DFT results

Task: estimate the PET-MAD-S 1.6 (machine-learned potential) result for tetragonal MgSn$_2$Y [P4/mmm].
Answer: E$_{form}$ -0.54 eV atom⁻¹

Task: estimate the hybrid DFT (HSE06) result for TlCdFI2 [P21/m].
Answer: calculated smallest valence-to-conduction band gap at the same k-point 3.279 eV

Q: What does r2SCAN+SOC give for monoclinic AuInPd$_4$ [C2/m] (at 12 GPa)?
A: The density of electronic states g(E) within roughly 0.2 eV on either side of the Fermi level is 0.395 states/eV per atom.

Task: estimate the DFT (r2SCAN) result for rhombohedral Al$_6$O$_{12}$W [R$\bar{3}$] (at 4 GPa).
Answer: static dielectric constant κ 19.2

Q: What does DFT (r2SCAN) give for tetragonal Al$_4$GaN$_2$Sb$_3$ [I$\bar{4}$m2]?
A: The average volume per atom is 19.5 Å³/atom.

Q: What does N12 give for FrCs3I4 [Cmmm] (on the lattice of FrCs3Br4)?
A: The calculated energy gap is 4.14 eV.

Task: estimate the LAK result for monoclinic Mo$_3$TaTi$_2$ [P2/m] (remark: doubtful: it includes the strain energy of another functional's geometry).
Answer: E$_{form}$ -0.03 eV atom⁻¹

Q: What does HSE03 give for TaB [Cmcm]?
A: The average volume per atom is 11.2 Å³/atom.
In the lab, it shows a volume of 11.21 Å³/atom (diffraction).

Task: estimate the rVV10 result for YHBr2 [P63/mmc].
Answer: incompressibility 31 GPa

Task: estimate the PET-OMat-S+D3(BJ) (machine-learned potential) result for tetragonal Cd$_3$Mg$_2$Se$_5$ [I$\bar{4}$m2] ((001) plane strained biaxially by +1%, remaining dimensions unchanged).
Answer: strain energy 1.785 meV per atom and avg. in-plane stress (+ = tension) 1.012 GPa

Task: estimate the DFT (PBEsol) result for tetragonal AgIn$_4$Ni [P4/mmm] (remark: without LO-TO splitting).
Answer: highest phonon wavenumber at q = 0 (without LO–TO splitting) 190 cm-1

Q: What does PET-OMat-S (machine-learned potential) give for HfZr3Au2 [P4mm]?
A: The E$_{form}$ is -0.44 eV atom⁻¹.

Task: estimate the DFT (r2SCAN) result for RbLiTiF6 [P312].
Answer: E$_{form}$ -3.51 eV atom⁻¹

Q: What does r2SCAN-L give for tetragonal AgSbSn [P4/nmm]?
A: The density of electronic states g(E) within roughly 0.2 eV on either side of the Fermi level is 0.331 states/eV per atom.

Q: What does DFT (r2SCAN) give for L21 Co$_2$FeSn?
A: The magnetic moment is 1.50 μ_B/atom.
In experiments on Co2FeSn (Fm-3m), the saturation moment per atom is 1.295 μB (film, 5 K, magnetometry).

Task: estimate the r2SCAN50 result for rhombohedral Al$_2$As$_5$In$_3$ [R3m].
Answer: calculated smallest valence-to-conduction band gap at the same k-point 3.407 eV

Task: estimate the DFT (LDA) result for tetragonal Pb$_3$SeSnTe$_3$ [P4/mmm] ((001) plane strained biaxially by +3%, remaining dimensions unchanged).
Answer: strain energy 23.62 meV per atom and avg. in-plane stress (+ = tension) 3.749 GPa

Task: estimate the PET-OMAD-S (machine-learned potential) result for PtAg3 [Pm-3m] (+2% uniaxial strain along [111]).
Answer: strain energy 3.144 meV per atom and uniaxial stress (+ tensile, − compressive) 3.190 GPa

Task: estimate the DFT (r2SCAN) result for MnP-type NiSi [Pnma] (-3% uniaxial strain along [001]).
Answer: density of electronic states g(E) within roughly 0.2 eV on either side of the Fermi level 0.225 states/eV per atom, strain energy 5.107 meV per atom and uniaxial stress (+ tensile, − compressive) -4.742 GPa

Q: What does hybrid DFT (HSE06) give for tetragonal CaPPt [I4$_1$md]?
A: The average volume per atom is 19.5 Å³/atom.

Q: What does hybrid DFT (HSE06) give for YZnPO [R-3m] (+4.5% shear strain between [1-100] and [11-20])?
A: The calculated energy gap is 1.71 eV.

Task: estimate the PBE0 result for orthorhombic BeHgMgSe$_3$ [Imm2].
Answer: calculated energy gap 2.53 eV

Q: What does hybrid DFT (HSE06) give for tetragonal MgRhZr$_2$ [P4mm] (at 6 GPa) (remark: without LO-TO splitting)?
A: The highest phonon wavenumber at q = 0 (without LO–TO splitting) is 313 cm-1.

Task: estimate the HSE06+D3 result for rhombohedral GaH$_{12}$NSi$_3$ [R3m] (remark: without LO-TO splitting).
Answer: highest phonon wavenumber at q = 0 (without LO–TO splitting) 2285 cm-1

Task: estimate the HSE12s result for orthorhombic Cu$_2$Na$_4$PSb [Amm2].
Answer: calculated energy gap 1.25 eV

Task: estimate the optB86b-vdW+U result for tetragonal Eu$_4$OSb$_2$ [I4/mmm].
Answer: magnetic moment 4.00 μ_B/atom

Q: What does vdW-DF give for SrO2 [C2/c] (at 2.5 GPa)?
A: The average volume per atom is 15.6 Å³/atom.
In experiments on SrO2 (I4/mmm) at ambient pressure, the volume is 13.76 Å³/atom (diffraction).

Q: What does r2SCAN+rVV10 give for trigonal Te$_2$V [P$\bar{3}$m1]?
A: The E$_{form}$ is -0.43 eV atom⁻¹.

Task: estimate the hybrid DFT (HSE06) result for orthorhombic Cd$_2$S$_3$Zn [Cmc2$_1$].
Answer: calculated energy gap 2.54 eV

Q: What does DD-PBE0 give for tetragonal SSr$_2$Te [P4/mmm]?
A: The calculated smallest valence-to-conduction band gap at the same k-point is 3.014 eV.

Q: What does DFT (r2SCAN) give for AgAlSiSe4 [I-4] (remark: doubtful: two programs disagree under PBEsol)?
A: The birefringence Δn (n$_e$ − n$_o$) is -0.047.

Q: What does AM05 give for cubic Ag$_2$LiSi [Fm$\bar{3}$m] (remark: without LO-TO splitting)?
A: The highest phonon wavenumber at q = 0 (without LO–TO splitting) is 363 cm-1.